Simulation summary

TiO2 (Pnma)
functional: PET-MAD-S 1.6 (machine-learned potential)
cell volume per atom: 16.0 Å³ per atom
experimental value: TiO2 (P42/mnm): volume = 10.41 Å³/atom (diffraction)